We ran DFT (r2SCAN) on Ti₅S₄ (space group I4/m) and found that its magnetic moment per atom is 0.00 μB/atom.
When Ga(SH)S (space group Pna21) is calculated with the RPA on formation and cohesion (on r²SCAN's orbitals), the E_coh (RPA) is 3.20 eV per atom and the RPA energy of formation ΔEf is -0.57 eV per atom.
When Ti5In2Sb (space group Fmmm) is calculated with r²SCAN+rVV10 (remark: the crystal is unstable), the energy released on F₂ uptake is 10.10 eV per molecule.
We ran r²SCAN+rVV10 on orthorhombic tellurium hexafluoride and found that its elastic shear modulus is 9 GPa and its E-modulus is 23 GPa.
We ran r²SCAN+rVV10 on Ba₃HfNb₄O₁₅ (space group P4bm) and found that its magnetic moment per atom is 0.00 μB/atom.
When Ti₂MoAu (space group P4/mmm) is calculated with PBEsol+DMFT at 600 K with a fixed double counting, paramagnetic, the DMFT bandgap Eg in the PM phase is 0.0 eV, the DMFT mass enhancement 1/Z is 1.12, the Sommerfeld parameter γ per f.u. in dynamical mean-field theory (DMFT) is 8.9 mJ/(mol K²), the largest DMFT instantaneous local moment m_inst along the spin quantisation axis is 1.71 μ_B and the largest long-lived local moment of the paramagnet along a single axis from dynamical mean-field theory is 0.09 μ_B.
We ran hybrid DFT (HSE06) on Ca₃MoO₆ (space group R-3) and found that its theoretical smallest direct band-gap energy Eg,dir is 4.02 eV.
We ran DFT (r2SCAN) on zirconium monoboride (space group R-3m) and found that its magnetic moment per atom is 0.00 μB/atom.
When NbNiH3 (space group Cmcm) is calculated with derived from the RPA on the volume (on r²SCAN's orbitals), the mass density ρ within the random phase approximation (RPA) is 7.14 g/cc.
When CaMnGe (space group P4/nmm) is calculated with DFT (r2SCAN), the ρ_calc is 4.34 g/cc, the signed distance to the hull of all other phases (positive above) is -93 meV per atom and the cohesive energy per atom is 3.68 eV per atom.
We ran hybrid DFT (HSE06) on InAsTe3 (space group Cmc21) and found that its theoretical smallest direct band-gap energy Eg,dir is 0.89 eV.
In the lab, Ag2Mo3Te3O16 (C2) shows a volume of 14.22 Å³/atom (293 K, diffraction). When Ag₂Mo₃Te₃O₁₆ (space group C2) is calculated with DFT (r2SCAN), the atomic volume is 14.3 Å3/atom.
We ran DFT (r2SCAN) on Ti₃Mn (space group Immm) and found that its incompressibility is 144 GPa.
We ran hybrid DFT (HSE06) on AgCuZnGeTe₄ (space group I-4) and found that its theoretical smallest direct band-gap energy Eg,dir is 1.01 eV.
We ran DFT (r2SCAN) on Zr₄PbC₃ (space group R-3m) and found that its magnetic moment per atom is 0.00 μB/atom.
When MoRu₇ (space group P-6m2) is calculated with DFT (r2SCAN), the formation energy from the elements is -0.04 eV per atom.
When Zr₃Fe₄Sn₄ (111) (space group Pnma) is calculated with DFT (r2SCAN), the surface formation energy is 1.41 J/m^2.
Measurements on Mg(OH)2 (P-3m1) find a formation enthalpy of -924.54 kJ/mol (298.15 K). We ran rev-vdW-DF2 on brucite magnesium hydroxide and found that its formation energy from the elements is -1.82 eV per atom.
When gray arsenic is calculated with rev-vdW-DF2, the magnetic moment per atom is 0.00 μB/atom.
When lithium iron(III) oxide (space group Pna2₁) is calculated with r²SCAN+U, the magnetic moment per atom is 0.00 μB/atom.
We ran r²SCAN+rVV10 on RbNa₂YI₆ (space group R3) and found that its ρ_calc is 3.94 g/cc, its signed distance to the hull of all other phases (positive above) is 38 meV per atom and its cohesive energy per atom is 3.17 eV per atom.
We ran AFQMC on cohesion (with the RPA's size correction) on SrCaCl₂F₂ (space group P4/nmm) and found that its atomisation energy per atom calculated with AFQMC is 4.87 eV per atom and its fraction of the cohesive energy due to electron correlation is 23 %.
When Li₃TeSe₃Cl (space group R3m) is calculated with AFQMC on cohesion (with the RPA's size correction), the atomisation energy per atom calculated with AFQMC is 3.11 eV per atom and the fraction of the cohesive energy due to electron correlation is 40.1 %.
We ran DFT (r2SCAN) on LaRu2Si (space group Cmcm) and found that its formation energy from the elements is -0.64 eV per atom.